{"formula": "Zn3In2Te6", "sg": "C2", "case": "(031) surface", "xc": "r2SCAN+rVV10", "surface energy per unit area [J/m^2]": 0.51}
{"formula": "TiBi2O5", "sg": "Cmc2_1", "xc": "Boltzmann equation in r2SCAN", "Wigner coherence term as a fraction of the total lattice thermal conductivity at 300 K (r2SCAN, Boltzmann transport) [%]": 35.58, "lattice thermal conductivity anisotropy κ_max/κ_min at 300 K (r2SCAN)": 1.39, "lattice thermal conductivity along the least conductive direction at 300 K (r2SCAN) [W/(m·K)]": 1.12, "mode-averaged phonon linewidth normalized by frequency at 300 K with the r2SCAN meta-GGA [%]": 6.1, "Tr(κL)/3 at 300 K from DFT (r2SCAN) and the Boltzmann transport equation [W/(m·K)]": 1.33}
{"formula": "In4AgBa", "sg": "Cmcm", "xc": "r²SCAN", "crystal density [g cm⁻³]": 7.16, "decomposition energy ΔEd (compound minus competing phases) [meV per atom]": 56, "cohesive energy Ec [eV atom⁻¹]": 2.79, "density of states at the Fermi energy [per eV per atom]": 0.32}
{"formula": "CrSr3S5", "sg": "P6_3/mcm", "xc": "r2SCAN, for the best-conducting or the mean polarisation", "photon energy for an interband contribution of 1 to the imaginary permittivity (light polarized along the best-conducting direction or polarization-averaged) [eV]": 1.32, "lowest plasmon energy (best-conducting or mean polarization) [eV]": 1.77}
{"formula": "aluminum monoxycarbide (Al2CO)", "sg": "R-3m", "xc": "HSE", "computed direct band gap [eV]": 1.76}
{"formula": "Cr2SiO5", "sg": "I4_1/amd", "case": "temperature: 300", "xc": "r²SCAN", "τ_4ph⁻¹/τ_tot⁻¹ for heat-carrying modes (r2SCAN-BTE, T = 300 K) [%]": 6.2, "κ-weighted median phonon MFP (r2SCAN, BTE, 300 K) [nm]": 71.6}
{"formula": "(10-14)-oriented Ga2BaAs2O7 surface", "sg": "R32", "xc": "r²SCAN", "surface energy per unit area [J/m^2]": 0.71}
{"formula": "CuY3O", "sg": "Cmcm", "xc": "r²SCAN", "second-highest principal plasma energy divided by the highest": 0.75, "solar absorptance of a flat surface [%]": 47, "T_vis (daylight, 10 nm thick film) [%]": 39, "Q_LSP (−ε′/ε″) at 633 nm": 0.37, "optical reflectance for 633 nm light [%]": 58, "difference in %R between polarizations (λ = 633 nm) [points]": 13}
{"formula": "TiAl3", "sg": "I4/mmm", "xc": "r²SCAN", "current spin polarization P (majority minus minority) [%]": 0.00, "minimum plasma frequency over all directions [eV]": 2.26, "maximum directional plasma frequency ωp,max [eV]": 3.77, "ρ0λ [10⁻¹⁶ Ω m²]": 21.4, "minimum ρλ over the transport axes [10⁻¹⁶ Ω m²]": 17.0, "resistivity–mean free path product along the least favorable axis [10⁻¹⁶ Ω m²]": 44.2}
{"formula": "(001)-oriented SnHfO4 surface", "sg": "Pmma", "xc": "r²SCAN", "surface energy per unit area [J/m^2]": 1.28}
{"formula": "Rh2Mn2MgO8", "sg": "Imm2", "xc": "r2SCAN+U", "crystal density [g cm⁻³]": 5.31, "decomposition energy ΔEd (compound minus competing phases) [meV per atom]": 42}
{"formula": "Sn2BeMgP4", "sg": "I-4", "xc": "BSE on r2SCAN", "linear dichroism at the P 1s absorption edge [Mb]": 0.04, "BSE depth of the lowest-energy P K-edge XAS peak below the CBM [eV]": 0.2}
{"formula": "actinium nitride (AcN)", "sg": "P6_3mc", "case": "donors: 5, acceptors: 5, bias: 0.97", "xc": "Kwant, on bands from HSE06 with spin-orbit coupling", "remark": "or less, for an indirect gap, without phonons", "forward peak current density of the tunnel junction [log₁₀ of A/cm²]": -6}
{"formula": "AlSc2", "sg": "P6_3/mmc", "xc": "r2SCAN, Reuss's bound at 300 K", "bulk modulus in the Reuss approximation at T = 300 K from the r2SCAN meta-GGA [GPa]": 70.7}
{"formula": "LaAsTe", "sg": "Pnma", "xc": "r2SCAN+D4", "modulus of elasticity in shear [GPa]": 38, "elastic modulus [GPa]": 95}
{"formula": "ScLiSi2O6 pyroxene", "sg": "C2/c", "xc": "GW (G₀W₀@r2SCAN)", "computed band gap [eV]": 8.87}
{"formula": "CaHfB2O6", "sg": "R-3", "xc": "r2SCANh", "magnetization M [μB per atom]": 0.00}
{"formula": "MgZr2O5", "sg": "Cmcm", "xc": "r²SCAN", "ε∞ (r2SCAN)": 3.72}
{"formula": "(1-20)-oriented ordered Ag2Te0.5S2.5 surface", "sg": "P-1", "xc": "r2SCAN+rVV10", "surface energy per unit area [J/m^2]": 0.47}
{"formula": "(211)-oriented Ti3Si surface", "sg": "P4_2/n", "xc": "GGA-PBEsol", "surface energy per unit area [J/m^2]": 2.32}
{"formula": "Ni2SiO4", "sg": "Pnma", "xc": "r2SCAN+U", "computed direct band gap [eV]": 3.90}
{"formula": "antiperovskite TlCa3N", "xc": "the Boltzmann equation for a metal (r2SCAN, scaled by Ziman's formula, with PBEsol's spin-orbit correction)", "r2SCAN Ziman electron-phonon resistivity at 77 K, SOC-corrected where applicable [μΩ-cm]": 9.03}
{"formula": "Sc11Mg9Rh4", "sg": "Cmmm", "xc": "r²SCAN", "volume per atom [Å^3/atom]": 21.1}
{"formula": "Pt7ScGe2", "sg": "I4/mmm", "xc": "isotropic Eliashberg theory in r2SCAN", "r2SCAN-based critical temperature within the isotropic Migdal–Eliashberg formalism [K]": 0.0}
{"formula": "ordered ZnSe0.25S0.75", "sg": "Pmn2_1", "xc": "r2SCAN+rVV10", "computed band gap [eV]": 2.53}
{"formula": "Co2P3O10", "sg": "P-1", "xc": "r2SCAN+U", "magnetization M [μB per atom]": 0.00}
{"formula": "ZnBeGe2N4", "sg": "I-4", "xc": "perturbation theory (r2SCAN)", "ion-clamped dielectric constant passed to AMSET": 5.3}
{"formula": "RbBSe3", "sg": "P2_1/c", "xc": "HSE", "computed band gap [eV]": 2.53}
{"formula": "MnP-type NiSi", "sg": "Pnma", "experiment": "plasma energy = 3.8 eV (Drude fit to optical constants)", "xc": "r2SCAN, from the optical spectrum", "Drude plasma frequency [eV]": 5.41}
{"formula": "high-barium disilicate", "xc": "r²SCAN", "magnetization M [μB per atom]": 0.00}
{"formula": "Ta2Hf2C3", "sg": "C2/m", "case": "compare: mixture", "xc": "RPBE", "volume calculated with the RPBE functional [Å^3/atom]": 13.62, "ΔEf (RPBE) [eV atom⁻¹]": -0.734}
{"formula": "InAl2N3", "sg": "Cmc21", "xc": "G0W0 with the Wannier-Mott model (from r2SCAN)", "remark": "with the binding by the Wannier-Mott model", "computed optical band gap (G0W0-BSE) [eV]": 3.86, "G0W0-BSE energy of the first direct exciton [eV]": 3.86}